Q: What does MACE-MPA-0 (machine-learned potential) give for monoclinic hafnium zirconium titanium nitride (Hf2ZrTiN4) (P2/m) (ε_biax = +1% in the (100) plane)?
A: The E_strained − E_unstrained is 3.166 meV atom⁻¹ and the average in-plane normal stress (+ tensile, − compressive) is 4.430 GPa.

As measured, unstrained InN (P63mc) has a volume of 15.39 Å³/atom (diffraction).
Q: What does PBEsol give for InN (F-43m) (-2% biaxial strain in the (001) plane)?
A: The average volume per atom is 15.2 Å³/atom.

Task: estimate the PBE+D3(BJ) result for rhombohedral tantalum oxide (TaO2) (R3m).
Answer: (ρλ)_ab 7.870 10⁻¹⁶ Ω m² and product of resistivity and electron mean free path along the c direction 345.9 10⁻¹⁶ Ω m²

Experiment gives HfN (Fm-3m) a Poisson's ratio of 0.28 (sound velocity). Experiment gives HfN (rock salt, Fm-3m) a shear modulus of 174 GPa and a Young's modulus of 411 GPa.
Task: estimate the SevenNet-0 (machine-learned potential) result for B3 HfN.
Answer: Hill-averaged shear modulus GH 32.56 GPa, Young's modulus (Voigt–Reuss–Hill average) 92.22 GPa, relative energy (rocksalt phase = 0) 260.7 meV atom⁻¹, VRH Poisson's ratio 0.416, speed of sound (longitudinal, polycrystalline) 4.579 km s⁻¹ and aggregate shear-wave velocity VS 1.736 km s⁻¹

Task: estimate the SevenNet-0 (machine-learned potential) result for orthorhombic cesium lithium tantalum oxide (CsLiTa2O6) (Pmm2).
Answer: lowest optical-branch frequency at the BZ center (negative for an imaginary mode) 60.14 1/cm

Q: What does PBE give for orthorhombic zirconium titanium silicide (ZrTiSi2) (Pmn2_1)?
A: The average volume per atom is 16.4 Å³/atom.

Q: What does MACE-MPA-0 (machine-learned potential) give for rhombohedral bismuth ruthenium oxide (BiRuO3) (R3c) (ε_biax = +3% in the (0001) plane)?
A: The E_strained − E_unstrained is 15.13 meV atom⁻¹ and the average in-plane normal stress (+ tensile, − compressive) is 6.383 GPa.

Task: estimate the r²SCAN result for tetragonal lithium niobium selenide (Li2NbSe2) (P-4m2) (P-4m2-type order, 33% pairs of dissimilar atoms).
Answer: cell length a 4.167 Å, c-axis length 5.886 Å, mass density 4.301 g/cm^3 and average nearest-neighbour interatomic distance 2.549 Å